## VPt2Si3 (space group Pmc21, orthorhombic)
DFT-PBE results
theoretical bandgap: 0.00 eV

## SnSi5C6 (space group P3m1, trigonal), uniaxially strained by -3% along [0001]
DFT-PBEsol results
energy difference ΔE with respect to the unstrained lattice: 15.77 meV atom⁻¹
σ_uniaxial (tensile > 0): -15.13 GPa

## RbBF4 (space group Cmcm)
DFT-PBEsol results
bulk modulus: 14 GPa

## InGaO3 (space group Cm), +3% biaxial strain in the (100) plane
DFT-PBE results
volume per atom: 12.7 Å^3/atom
expt.: unstrained InGaO3 (P63/mmc): volume 11.42 Å³/atom (diffraction)

## YScInN3 (space group Cmmm, orthorhombic)
PET-OMat-S (machine-learned potential) results
formation energy per atom: -1.11 eV per atom

## ordered Hf0.5Ti1.5NbN3 (space group P4/mmm, tetragonal)
DFT (LDA) results
mean density of states in a window of roughly ±0.4 eV centred on EF: 0.430 states/eV per atom

## B2NSb (space group P-3m1)
LDA (VWN) results
mean density of states in a window of roughly ±0.2 eV centred on EF: 0.285 states/eV per atom
mean Fermi speed: 9.787 10⁵ m/s

## cuprostibite (dicopper antimonide)
DFT-PBE results
crystal density: 8.300 g/cc
mean distance to the closest neighbouring atom: 2.608 angstrom
cell parameter a: 4.033 angstrom
c lattice constant: 6.123 angstrom
mean first-shell distance ⟨R⟩ for the Cu site: 2.720 angstrom
expt.: density 8.339 g/cm³, a = 4, c = 6.103 Å (C38 type, tetragonal, X-ray diffraction)

## B1 germanium carbide
rev-vdW-DF2 results
formation energy per atom: 1.19 eV per atom

## manganese(II) selenide (MnSe) (space group P63/mmc, hexagonal), +1% axial strain along [0001] at fixed cross-section
DFT-r2SCAN results
remark: without LO-TO splitting
highest Γ-point phonon frequency: 215 cm-1

## cubic perovskite PZO
MS2 results
volume per atom: 14.2 Å^3/atom
expt.: PbZrO3 (Pbam): volume 14.27 Å³/atom (100 K, diffraction)

## HfTiO4 (space group C2/m)
DFT-PBE results
cell parameter a: 10.91 angstrom
lattice parameter b: 3.914 angstrom
c lattice constant: 7.812 angstrom
crystal density: 6.192 g/cc
mean distance to the closest neighbouring atom: 1.979 angstrom
lattice angle β of the conventional cell: 111.0 degrees
expt.: HfTiO4 (Pbcn): density 7.21 g/cm³